1. c-ZrO2: LDA volume per atom 10 Å³ per atom [measured: volume = 11.34 Å³/atom (diffraction)]
2. LiIrAl2 (Fm-3m): rSCAN volume per atom 13 Å³ per atom [measured: volume = 13.54 Å³/atom (diffraction)]
3. ordered Mg0.25Zn0.75S (#6), -2.4% uniaxial deformation along [010]: PBEsol volume per atom 20 Å³ per atom
4. Sn2PbSi5 (#35): GFN1-xTB (tight binding) volume per atom 26 Å³ per atom